Computed values

Ag2 Hf1 Li1 Na1 S4 (P-42m), ε_biax = -2% in the (001) plane by DSH → theoretical band gap 3.71 eV
LuRhH6 (R-3m) by PBEsol → theoretical band gap 0.60 eV
HgBe3S2Se2 (Pmm2), +0.8% biaxial strain in the (001) plane by HSE06 → theoretical band gap 2.43 eV
molybdenum mononitride (MoN) (P63/mmc), ε_biax = +2.4% in the (11-20) plane by HSE06 → theoretical band gap 0.00 eV [measured: unstrained MoN (hexagonal, ordered, P63mc): band gap = 0 eV (a metal, no gap)]
Cu1 Ni1 Ru1 Ta1 (Pmmm), (001) in-plane biaxial strain of -2.4%, no out-of-plane cell relaxation by HSE06 → theoretical band gap 0.00 eV
Mg1 Pb2 Se4 Sn1 (P2/m), uniaxial [010] strain of +1.5% by r²SCAN+rVV10+SOC → theoretical band gap 0.23 eV
Al2 As4 Ba2 Sr1 (C2/m), cell parameters taken from Ba2CaAl2As4 by HSE06 → theoretical band gap 0.72 eV
full-Heusler Ba2AuSb, ε_biax = +4.5% in the (001) plane by r2SCAN → theoretical band gap 0.73 eV
herzenbergite (stannous sulfide), under 4 GPa by HSE06 → theoretical band gap 0.84 eV [measured: SnS (alpha-SnS, orthorhombic Pnma) at ambient pressure: band gap = 1.05 eV]
S1 Se1 Sn1 (I212121), cell parameters taken from GeSSe by PBEsol → theoretical band gap 1.12 eV [measured: S1 Se1 Sn1 (alloy, P-3m1): band gap = 1.59 eV (nanostructure, diffuse reflectance)]
Mg4Bi2O (I4/mmm) by r2SCAN → theoretical band gap 0.25 eV
Ba1 In1 O3 (Pm-3m) by LDA (VWN) → theoretical band gap 0.00 eV
Ge1 Pt2 Si1 Ti2 (R3m), ε_biax = -3% in the (0001) plane by DSH+SOC → theoretical band gap 1.26 eV
Sn2MnO4 (P42/mbc) by HSE06 (remark: not the ground state; doubtful) → theoretical band gap 0.35 eV
Hf1 O8 Sn3 (I-42m) by HSE06 → theoretical band gap 3.52 eV
orthorhombic silicon(IV) sulfide (Ibam), uniaxial [100] strain of -3% by TASK → theoretical band gap 4.19 eV
SrPdGe3 (Fmm2) by HSE06 → theoretical band gap 0.00 eV [measured: SrPdGe3 (BaNiSn3 type, I4mm): band gap = 0 eV (a metal, no gap)]
Hg3 S2 Te1 (R3m) by HSE06 → theoretical band gap 0.00 eV
F2 H1 Tl1 (R-3m), +1% [0001] uniaxial strain, lateral dimensions fixed by r2SCAN → theoretical band gap 4.13 eV
Pt1 S6 Se2 Sn3 (P3m1), uniaxial [11-20] strain of +1.2% by HSE06+D3(BJ) → theoretical band gap 0.89 eV
Cs3 O2 P1 S2 (Imm2) by HSE06 → theoretical band gap 4.20 eV
Cs2 Li2 Se1 Te1 (P4mm) by PBEsol → theoretical band gap 2.27 eV
Se4 Ti1 Zr1 (P2/m), -3% [010] uniaxial strain, lateral dimensions fixed by HSE06+D3(BJ) → theoretical band gap 0.00 eV
C4 Si3 Ti1 (P-4m2) by GW (G0W0 from PBE) → theoretical band gap 1.52 eV
Cd1 Ga3 (P4/mmm), cell parameters taken from MgGa3 by HSE06 → theoretical band gap 0.00 eV
Si2 Ti1 V1 (Pmc21) by HSE06 → theoretical band gap 0.00 eV
Al2 As4 Bi3 In5 (R3m) by r2SCAN → theoretical band gap 0.00 eV
Fe1 Ir2 Ta1 (I-4m2) by PBEsol (remark: not the ground state) → theoretical band gap 0.00 eV
Al3 As1 B1 P3 (Pmm2), ε_biax = +1.5% in the (001) plane by mBEEF → theoretical band gap 1.31 eV
Cd1 S4 Te2 Zn5 (P3m1) by HSE06 → theoretical band gap 1.11 eV
Al1 K1 O4 Si1 (I-4), ε_biax = +2.4% in the (110) plane by PBEsol → theoretical band gap 4.54 eV
Pt3 Ti1 (I4/mmm) by SCAN+rVV10 → theoretical band gap 0.00 eV